Simulation summary

DFT (PBE) run on monoclinic Si₃CO₈ (space group C2, no. 5) finished: ΔEf = -2.28 eV atom⁻¹
PBE0@PBE run on AlGaN2 (space group P3m1) finished: calculated lowest direct bandgap = 4.640 eV
DFT (PBEsol) run on Zn3S2Se (space group Imm2), -3% biaxial strain in the (010) plane, other dimensions held finished: lowest ω_opt(Γ) (< 0 if imaginary) = 67.36 1/cm, average ε∞ = 6.463, directionally averaged long-wavelength refractive index = 2.542
DFT (PBE) run on rhombohedral In₂ZnSiO₆ (space group R3̄, no. 148), (0001) biaxial strain, ε = +1% finished: lattice strain Δd/d0 of the (0001) planes = -0.487 %
HSE06@PBE run on wurtzite aluminum nitride, shear strain of +2.4% between the [0001] and [112̄0] directions finished: calculated energy band gap = 5.59 eV; vs experiment: unstrained AlN (P63mc): band gap = 6.28 eV
DFT (PBEsol) run on BiSb3Se3Te3, sheet (remark: doubtful) finished: electron affinity = 4.75 eV
MACE-MPA-0+D3(BJ) (machine-learned potential) run on rhombohedral ZnCaO₂ (space group R3m, no. 160) finished: isotropic shear modulus μ (Hill approximation) = 19.66 GPa, Hill Young's modulus EH = 55.22 GPa, C11 = 135.6 GPa, C12 = 80.57 GPa, C13 = 67.13 GPa, C33 = 169.9 GPa
DFT (PBE) run on cubic Ge₅C₃ (space group P4̄3m, no. 215), uniaxial [001] strain of +1% finished: atomic volume = 14.9 Å³ per atom
DFT (PBE) run on orthorhombic CoLi₂Cl₄ (space group Cmmm, no. 65) finished: maximum spin magnetic moment on a single atom = 2.517 Bohr magnetons; vs experiment: ordered moment = 2.1 μB (for Co, 1.5 K, zero-field neutron powder diffraction)
DFT (PBE) run on tetragonal Al₂LuLaO₆ (space group P4/mmm, no. 123), at 4 gigapascals finished: relative volume change = -1.908 %
HSE03 run on ordered In₀.₅Ga₀.₅S₀.₅Se₀.₅, two-dimensional (2D) nanosheet, -1% uniaxial strain along the shortest lattice vector finished: calculated energy band gap = 1.98 eV
PW91 run on trigonal Co₂RhRu (space group P3m1, no. 156), (0001) biaxial strain, ε = +1.5% finished: magnetic moment per atom = 0.75 μB per atom
PET-OMat-S (machine-learned potential) run on CsCl-type YMg, initial structure: CsCl type finished: isotropic shear modulus μ (Hill approximation) = 21.87 GPa, Hill Young's modulus EH = 55.45 GPa, C11 = 51.40 GPa, C12 = 34.00 GPa, C44 = 39.80 GPa, νH = 0.268; vs experiment: shear modulus = 26.8 GPa (Voigt average from measured stiffnesses), C11 = 53.3 GPa, C12 = 36.4 GPa, C44 = 39 GPa
DFT (PBE) run on HfSe2, sheet, on the lattice of HfS2 (remark: doubtful: the gap is so narrow that the bands may be inverted) finished: hole effective mass (harmonic mean over directions) = 0.167 m_e
HSE06@PBE run on rhombohedral GaInS₃ (space group R3c, no. 161), shear strain of +4.5% between the [112̄0] and [11̄00] directions (remark: doubtful: the step to a band edge, which was taken from another method's bands, may not hold here) finished: calculated lowest direct bandgap = 1.057 eV; vs experiment: unstrained GaInS3 (P61): band gap = 2.73 eV (imaging spectroscopic ellipsometry)
DFT (r2SCAN) run on cubic CdPd₂Li (space group Fm3̄m, no. 225) finished: electronic density of states near the Fermi level (within about 0.2 eV) = 0.183 states/eV per atom, average Fermi velocity = 10.56 10⁵ m/s